crystal  symmetry  case  functional  remark  result  lab value
Pt-Ag-Cu compound Pt2AgCu3  #123  -  EAM (force field)  doubtful: it relaxed to a cell whose proportions differ from the given one's by over 8%  G_H 49.36 GPa; Hill Young's modulus E_H 133.3 GPa; elastic stiffness constant C11 227.3 GPa; elastic stiffness constant C12 90.24 GPa; elastic stiffness constant C13 131.2 GPa; elastic stiffness constant C33 178.2 GPa  -
Hf-Hg compound Hf5Hg  #123  -  MACE-MPA-0 (machine-learned potential)  -  G_H 38.37 GPa; Hill Young's modulus E_H 102.8 GPa; elastic stiffness constant C11 174.0 GPa; elastic stiffness constant C12 58.25 GPa; elastic stiffness constant C13 93.67 GPa; elastic stiffness constant C33 120.9 GPa  -
lithium lanthanum bismuth telluride Li2LaBiTe4  #10  -  PET-OMAD-S (machine-learned potential)  -  G_H 15.53 GPa; Hill Young's modulus E_H 40.06 GPa; Poisson's ratio ν_H in the Hill approximation 0.290; polycrystalline longitudinal sound velocity 2.909 km s⁻¹; S-wave velocity of the polycrystalline material 1.583 km s⁻¹; Debye temperature derived from elastic moduli 170.7 K  -
Mg2SiGeSe6  R3  -  PBEsol  -  G_H 26.70 GPa; Hill Young's modulus E_H 70.32 GPa; elastic stiffness constant C11 111.5 GPa; elastic stiffness constant C12 54.30 GPa; elastic stiffness constant C13 37.71 GPa  -
Cs2Al2P2S  C2/m  -  PET-OMat-S (machine-learned potential)  -  G_H 16.96 GPa; Hill Young's modulus E_H 41.69 GPa; Poisson's ratio ν_H in the Hill approximation 0.229; polycrystalline longitudinal sound velocity 3.752 km s⁻¹; S-wave velocity of the polycrystalline material 2.224 km s⁻¹; Debye temperature derived from elastic moduli 239.7 K  -
tin nickel antimonide SnNiSb  #216  -  MACE-MPA-0 (machine-learned potential)  -  G_H 15.30 GPa; Hill Young's modulus E_H 43.19 GPa; elastic stiffness constant C11 140.1 GPa; elastic stiffness constant C12 52.09 GPa; elastic stiffness constant C44 6.11 GPa; Poisson's ratio ν_H in the Hill approximation 0.412  -
Ba-Ag-Zn-Ga compound BaAgZnGa2  #119  -  PET-MAD-S 1.6 (machine-learned potential)  -  G_H 24.75 GPa; Hill Young's modulus E_H 64.22 GPa; elastic stiffness constant C11 95.50 GPa; elastic stiffness constant C12 20.56 GPa; elastic stiffness constant C13 43.62 GPa; elastic stiffness constant C33 68.50 GPa  -
Cd1 Pb2 S1 Te2  #164  -  PET-OMat-S (machine-learned potential)  -  G_H 14.69 GPa; Hill Young's modulus E_H 39.61 GPa; elastic stiffness constant C11 63.12 GPa; elastic stiffness constant C12 35.91 GPa; elastic stiffness constant C13 33.33 GPa; elastic stiffness constant C33 60.67 GPa  -
cesium mercury titanium sulfide Cs2Hg3Ti2S8  #2  -  MACE-MPA-0 (machine-learned potential)  -  G_H 5.10 GPa; Hill Young's modulus E_H 13.01 GPa; Poisson's ratio ν_H in the Hill approximation 0.276; polycrystalline longitudinal sound velocity 1.958 km s⁻¹; S-wave velocity of the polycrystalline material 1.089 km s⁻¹; Debye temperature derived from elastic moduli 114.4 K  -
Mg2Zn2STeSe2  Pmm2  -  PBEsol  -  G_H 19.64 GPa; Hill Young's modulus E_H 52.47 GPa; highest zone-center phonon frequency of the computed cell 338.9 cm⁻¹; alloy formation enthalpy from the Pmm2 parent compounds Mg2Zn2STe3 and Mg2Zn2SSe3 9.174 meV per atom; Poisson's ratio ν_H in the Hill approximation 0.336; polycrystalline longitudinal sound velocity 4.368 km s⁻¹  -
antiperovskite Ti3InN  -  -  PET-OMAD-S (machine-learned potential)  -  G_H 46.26 GPa; Hill Young's modulus E_H 125.6 GPa; elastic stiffness constant C11 205.8 GPa; elastic stiffness constant C12 117.5 GPa; elastic stiffness constant C44 47.73 GPa; Poisson's ratio ν_H in the Hill approximation 0.357  -
Gd3CuAg2O6  C2/m  -  MACE-MPA-0 (machine-learned potential)  -  G_H 30.36 GPa; Hill Young's modulus E_H 83.13 GPa; highest zone-center phonon frequency of the computed cell 574.4 cm⁻¹; alloy formation enthalpy from the R-3m parent compounds GdCuO2 and GdAgO2 14.39 meV per atom; Poisson's ratio ν_H in the Hill approximation 0.369; polycrystalline longitudinal sound velocity 4.646 km s⁻¹  -
lanthanum titanium oxide La2Ti2O7  #12  -  PBEsol  -  G_H 25.35 GPa; Hill Young's modulus E_H 69.79 GPa; Poisson's ratio ν_H in the Hill approximation 0.376; polycrystalline longitudinal sound velocity 5.322 km s⁻¹; S-wave velocity of the polycrystalline material 2.369 km s⁻¹  -
B1 In4 P1 Sb4  #160  -  r2SCAN  -  G_H 24.74 GPa; Hill Young's modulus E_H 63.98 GPa; elastic stiffness constant C11 80.79 GPa; elastic stiffness constant C12 35.42 GPa; elastic stiffness constant C13 30.50 GPa; elastic stiffness constant C33 112.4 GPa  -
Mg2 Se1 Te3 Zn2  #115  -  vdW-DF  -  G_H 16.85 GPa; Hill Young's modulus E_H 44.23 GPa; elastic stiffness constant C11 64.83 GPa; elastic stiffness constant C12 19.71 GPa; elastic stiffness constant C13 32.56 GPa  -
La-Rh-Au compound La2RhAu  #38  -  PET-MAD-S 1.6 (machine-learned potential)  -  G_H 16.61 GPa; Hill Young's modulus E_H 45.70 GPa; Poisson's ratio ν_H in the Hill approximation 0.376; polycrystalline longitudinal sound velocity 2.974 km s⁻¹; S-wave velocity of the polycrystalline material 1.325 km s⁻¹; Debye temperature derived from elastic moduli 151.5 K  -
Br2 Cl2 K1 Pd1 Rb1  #10  -  AM05  -  G_H 7.10 GPa; Hill Young's modulus E_H 17.82 GPa; highest zone-center phonon frequency of the computed cell 322.6 cm⁻¹; alloy formation enthalpy from the Pmmm parent compounds RbKPdBr4 and RbKPdCl4 -0.235 meV per atom; Poisson's ratio ν_H in the Hill approximation 0.255; polycrystalline longitudinal sound velocity 2.565 km s⁻¹  -
barium lead oxide BaPb3O4  #107  -  MACE-MPA-0 (machine-learned potential)  doubtful: the cell is unstable against strain in DFT  G_H 8.28 GPa; Hill Young's modulus E_H 22.69 GPa; elastic stiffness constant C11 95.62 GPa; elastic stiffness constant C12 5.04 GPa; elastic stiffness constant C13 15.15 GPa; elastic stiffness constant C33 30.42 GPa  -
ZrTa3B4  Pmm2  -  PET-OMat-S (machine-learned potential)  -  G_H 187.0 GPa; Hill Young's modulus E_H 447.9 GPa; Poisson's ratio ν_H in the Hill approximation 0.198; polycrystalline longitudinal sound velocity 6.470 km s⁻¹; S-wave velocity of the polycrystalline material 3.971 km s⁻¹; Debye temperature derived from elastic moduli 572.3 K  -
Br6 Ge1 Rb1 Sb1  #149  -  PBEsol  -  G_H 3.91 GPa; Hill Young's modulus E_H 10.51 GPa; elastic stiffness constant C11 22.71 GPa; elastic stiffness constant C12 14.08 GPa; elastic stiffness constant C13 8.84 GPa  -
zinc-blende GaSb  -  P = 4 GPa  PBEsol  -  G_H 33.24 GPa; Hill Young's modulus E_H 86.25 GPa; elastic stiffness constant C11 100.9 GPa; elastic stiffness constant C12 55.97 GPa; elastic stiffness constant C44 43.24 GPa  GaSb (F-43m) at ambient pressure: shear modulus = 34.2 GPa (isotropic average of measured elastic constants); GaSb (ZnS type, F-43m) at ambient pressure: C44 = 43.2 GPa (single crystal, adiabatic); GaSb (cubic, F-43m) at ambient pressure: Young's modulus = 76 GPa (298 K), C12 = 40.3 GPa; GaSb (zinc blende, F-43m) at ambient pressure: C11 = 88.38 GPa (300 K)
strontium calcium tin oxide Sr3CaSn2O8  #6  -  HSE06  -  G_H 58.63 GPa; Hill Young's modulus E_H 151.0 GPa; highest zone-center phonon frequency of the computed cell 615.8 cm⁻¹; alloy formation enthalpy from the Pbam parent compounds Ca2SnO4 and Sr2SnO4 6.314 meV per atom; Poisson's ratio ν_H in the Hill approximation 0.287; polycrystalline longitudinal sound velocity 5.958 km s⁻¹  -
Ge1 N1 Ti2  #166  -  PET-OMAD-S (machine-learned potential)  -  G_H 44.76 GPa; Hill Young's modulus E_H 122.9 GPa; elastic stiffness constant C11 235.5 GPa; elastic stiffness constant C12 106.1 GPa; elastic stiffness constant C13 125.9 GPa; elastic stiffness constant C33 272.5 GPa  -
Mn-Pt-Ni compound MnPt2Ni2  #12  -  SevenNet-0 (machine-learned potential)  not the ground state  G_H 40.04 GPa; Hill Young's modulus E_H 110.1 GPa; Poisson's ratio ν_H in the Hill approximation 0.375; polycrystalline longitudinal sound velocity 3.760 km s⁻¹; S-wave velocity of the polycrystalline material 1.683 km s⁻¹; Debye temperature derived from elastic moduli 239.1 K  -